DFT results

Crystal  Symmetry  System  experiment  Method  Remark  Result
ZrGe2SiO8  C2  ordered, space group C2, 50% unlike pairs  -  SevenNet-0 (machine-learned potential)  -  atomic volume 18.4 Å3/atom
Ba3HfTi2O9  Pmm2  -0.8% biaxial strain in the (001) plane  -  GGA-PBE  doubtful  hole effective mass (harmonic mean over directions) 1.341 m₀
TiTaGe2Si2  F222  uniaxially strained by -0.75% along [100]  -  PET-OMat-S (machine-learned potential)  -  atomic volume 15.3 Å3/atom
NaAgN2O4  Cm  -  NaAgN2O4 (F222): volume = 14.32 Å³/atom (diffraction)  SevenNet-l3i5+D3(BJ) (machine-learned potential)  doubtful: it relaxed to a cell whose proportions differ from the given one's by over 8%  atomic volume 13.3 Å3/atom
ordered Ta0.5Nb0.5Bi  Imm2  -  -  r²SCAN  -  atomic volume 22.9 Å3/atom
K4CdP2  R-3m  uniaxially strained by -0.8% along [11-20]  -  GGA-PBEsol  doubtful  static k value 8.4
Ag3Pd3AuSb  Pmmm  -  -  GGA-PBEsol  -  mass density 12.24 g/cm³; mean nearest-neighbour distance 2.787 Å; lattice parameter a 3.876 Å; unit cell dimension b 4.133 Å; unit cell dimension c 8.146 Å; average first-shell bond length around the Pd site 2.844 Å
LiBeP  P4/nmm  -  -  GGA-PBE  -  E_f -0.60 eV per atom
PtSeTe  P3m1  uniaxially strained by -1.2% along [11-20]  -  GGA-PBE  -  density of states N(E) averaged over approximately EF ± 0.2 eV 0.305 states/eV per atom; strain energy 1.127 meV/atom; uniaxial stress σ (positive in tension) -1.231 GPa
CaTaFe4  F-43m  -  -  GGA-PBEsol  -  E_f 0.12 eV per atom
ordered Hf0.5Zr0.5O2  P-4m2  -  -  HSE  -  calculated band gap 5.97 eV
ordered Rb3In0.5Al0.5O3  Cm  -  -  SevenNet-l3i5 (machine-learned potential)  -  E_f -1.63 eV per atom
In2Ga3AlAs6  Cm  -  -  GGA-PBEsol  doubtful: the gap is so narrow that the bands may be crossed or inverted  calculated band gap 0.13 eV
Bi3InS3Se3  R3m  +2% (001) biaxial strain  -  PBE+D3(BJ)  -  calculated Eg^dir 0.333 eV
manganese sulfide (MnS)  Cmc2_1  uniaxially strained by -0.75% along [100]  -  DFT-LDA  -  magnetization M 0.00 Bohr magnetons per atom
Ba3TiO5  I4/mcm  +1% biaxial strain in the (110) plane  -  GLLB-SC  -  calculated band gap 5.34 eV
γ-indium monoselenide  R3m  external pressure of 1.5 GPa  InSe (γ (3R), R3m) at ambient pressure: highest zone-centre phonon = 225 cm⁻¹ (single crystal, A1 nonpolar mode, Raman scattering)  vdW-DF2  without LO-TO splitting  highest Γ-point phonon frequency 206 cm⁻¹
OsPAs  Pmn2_1  -  -  GGA-PBE  -  largest Os–ligand distance in the first coordination shell 2.531 Å
FeNi2As2O9  P1  -  -  r²SCAN  -  magnetization M 0.00 Bohr magnetons per atom
ordered Ge0.75Si0.25  C2/m  -  -  Tersoff (force field)  -  lowest Γ-point phonon frequency excluding acoustic modes (imaginary reported as negative) 162.7 cm⁻¹
CuPt-ordered Ga0.5Al0.5As  -  +1% (0001) biaxial strain  -  PBE+D3(BJ)  -  calculated Eg^dir 0.647 eV
rutile tin dioxide  P4_2/mnm  +1.6% (001) biaxial strain  unstrained SnO2 (P42/mnm): a = 4.74, c = 3.187 Å (powder, room-temperature XRD), density = 6.95 g/cm³ (298 K)  r²SCAN  -  lattice parameter a 4.836 Å; unit cell dimension c 3.167 Å; mass density 6.757 g/cm³; mean nearest-neighbour distance 2.066 Å; shortest Sn nearest-neighbour distance 2.066 Å; largest Sn–ligand distance in the first coordination shell 2.093 Å
PtGe  P213  -  PtGe (Pnma): volume = 16.08 Å³/atom (diffraction)  GGA-PBEsol  -  atomic volume 16.1 Å3/atom
Sn5MgSe6  P4mm  -  -  rev-vdW-DF2  -  atomic volume 27.4 Å3/atom
PbSrZr2O6  Amm2  -  -  GGA-PBEsol  -  calculated band gap 3.42 eV
bismuth telluride (Bi2Te3)  -  sheet  -  r2SCAN+D3(BJ)  -  CBM depth below vacuum 4.31 eV
VFe2Be  Fm-3m  -  -  GGA-PBEsol  -  mass density 7.121 g/cm³; mean nearest-neighbour distance 2.351 Å; lattice parameter a 5.430 Å; mean distance between the beryllium site and the 8 closest atoms 2.351 Å
perovskite potassium zinc fluoride  -  -  -  GW (G0W0 from PBE)  -  calculated band gap 7.26 eV
AuCu3-type ScPd3  -  -  -  MACE-MPA-0 (machine-learned potential)  -  lowest Γ-point phonon frequency excluding acoustic modes (imaginary reported as negative) 124.2 cm⁻¹
Cd2HgSTe2  Imm2  uniaxially strained by -0.8% along [001]  -  DFT-LDA  doubtful: the gap is so narrow that the bands may be crossed or inverted  calculated Eg^dir 0.041 eV
K3TeF  Pm-3m  +1.2% biaxial strain in the (001) plane  -  PBE+D3  doubtful  calculated band gap 2.39 eV
Pb2SnSe3  I4/mmm  external pressure of 2 GPa  -  GGA-PBE  -  atomic volume 28.0 Å3/atom